Relaxed structures from a DFT study of 2H-MoTe2 (P63/mmc) with Ru on 4.17% of the Mo sites (5.4×10²⁰ cm⁻³); bulk layered crystal, periodic array of neutral dopants, at the undoped r2SCAN+rVV10 lattice

They can include metastable forms, forms that only their symmetry keeps from distorting, and reference structures, such as a clean host or a free molecule. Many lattices were held, and may come from another functional.

A doped cell (23 Mo, 1 Ru and 48 Te atoms, net moment 2 μB), relaxed in r2SCAN+rVV10 on the undoped crystal's lattice:
72
Lattice="0 12.2706 0 -10.6266 6.1353 0 0 0 14.1809" pbc="T T T"
Te -7.071 4.085 1.735
Te -3.547 4.093 1.743
Te -5.302 7.149 1.735
Te -1.769 7.173 1.735
Te -7.08 10.228 1.743
Te -3.556 10.22 1.735
Te 0 10.22 1.743
Te -8.857 13.308 1.735
Te -5.325 13.284 1.735
Te -1.755 1.032 1.81
Te 0 4.071 1.81
Te -8.872 7.167 1.81
Ru 0 2.045 3.545
Mo -5.317 5.115 3.545
Mo -1.809 5.156 3.545
Mo -7.028 8.191 3.545
Mo -3.542 8.18 3.545
Mo 0 8.177 3.545
Mo -5.31 11.25 3.545
Mo -1.79 11.194 3.545
Mo -8.818 11.292 3.545
Mo -7.084 14.316 3.545
Mo -3.599 14.327 3.545
Mo -8.837 17.329 3.545
Te -1.755 1.032 5.28
Te -3.547 4.093 5.347
Te 0 4.071 5.28
Te -8.872 7.167 5.28
Te -7.08 10.228 5.347
Te 0 10.22 5.347
Te -7.071 4.085 5.356
Te -5.302 7.149 5.356
Te -1.769 7.173 5.356
Te -3.556 10.22 5.356
Te -8.857 13.308 5.356
Te -5.325 13.284 5.356
Te -3.54 2.044 8.838
Te 0 2.045 8.838
Te -8.856 5.115 8.838
Te -5.313 5.113 8.84
Te -1.769 5.111 8.838
Te -7.086 8.18 8.838
Te -3.542 8.18 8.841
Te 0 8.181 8.84
Te -8.857 11.247 8.838
Te -5.314 11.248 8.84
Te -1.771 11.25 8.838
Te -7.084 14.316 8.841
Mo -1.77 1.023 10.636
Mo -7.086 4.091 10.636
Mo -3.541 4.089 10.636
Mo 0 4.088 10.636
Mo -8.857 7.159 10.636
Mo -5.315 7.158 10.636
Mo -1.771 7.156 10.636
Mo -7.086 10.225 10.636
Mo -3.541 10.227 10.636
Mo 0 10.227 10.636
Mo -8.856 13.291 10.636
Mo -5.312 13.294 10.636
Te -3.54 2.044 12.434
Te 0 2.045 12.433
Te -8.856 5.115 12.434
Te -5.313 5.113 12.431
Te -1.769 5.111 12.434
Te -7.086 8.18 12.434
Te -3.542 8.18 12.431
Te 0 8.181 12.431
Te -8.857 11.247 12.434
Te -5.314 11.248 12.431
Te -1.771 11.25 12.434
Te -7.084 14.316 12.431

A doped cell (23 Mo, 1 Ru and 48 Te atoms), relaxed in r2SCAN+rVV10 on the undoped crystal's lattice:
72
Lattice="0 12.2706 0 -10.6266 6.1353 0 0 0 14.1809" pbc="T T T"
Te -7.098 4.126 1.724
Te -5.284 7.143 1.72
Te -1.737 7.113 1.724
Te -7.03 10.247 1.706
Te -1.851 13.236 1.693
Te -8.846 13.312 1.721
Te -3.544 4.081 1.759
Te -3.538 10.179 1.765
Te 0 10.214 1.758
Te -5.343 13.305 1.764
Te -8.903 7.263 1.884
Te -10.55 10.115 1.883
Ru -0.282 1.872 3.543
Mo -5.339 5.119 3.543
Mo -1.772 5.107 3.543
Mo -3.501 8.105 3.544
Mo 0 8.142 3.544
Mo -6.935 8.272 3.543
Mo -5.312 11.239 3.543
Mo -8.694 11.316 3.544
Mo -1.787 11.26 3.544
Mo -3.532 14.279 3.543
Mo -7.12 14.374 3.544
Mo -8.853 17.369 3.545
Te -8.904 7.265 5.203
Te -10.55 10.115 5.203
Te -3.544 4.08 5.328
Te -3.538 10.179 5.322
Te -0.001 10.213 5.33
Te -5.343 13.305 5.323
Te -7.097 4.126 5.364
Te -5.285 7.143 5.367
Te -1.738 7.113 5.363
Te -7.029 10.248 5.382
Te -1.851 13.237 5.394
Te -8.846 13.311 5.367
Te -0.009 2.04 8.836
Te -5.32 5.109 8.84
Te -1.774 5.105 8.834
Te -7.093 8.177 8.838
Te -3.548 8.174 8.839
Te -0.007 8.177 8.84
Te -8.864 11.242 8.837
Te -5.317 11.246 8.838
Te -1.778 11.242 8.839
Te -7.092 14.314 8.839
Te -3.551 14.312 8.838
Te -8.864 17.386 8.834
Mo -3.545 4.087 10.634
Mo -0.008 4.083 10.634
Mo -1.777 7.149 10.634
Mo -8.866 7.155 10.634
Mo -5.321 7.155 10.634
Mo -7.09 10.223 10.634
Mo -3.548 10.22 10.634
Mo -0.004 10.225 10.634
Mo -8.862 13.288 10.634
Mo -5.321 13.291 10.634
Mo -1.779 13.289 10.634
Mo -7.095 16.361 10.634
Te -0.009 2.04 12.432
Te -5.319 5.109 12.428
Te -1.774 5.105 12.435
Te -7.093 8.177 12.431
Te -3.548 8.174 12.43
Te -0.007 8.177 12.428
Te -8.864 11.243 12.431
Te -5.317 11.246 12.43
Te -1.778 11.242 12.43
Te -7.093 14.314 12.43
Te -3.551 14.313 12.43
Te -8.864 17.386 12.435
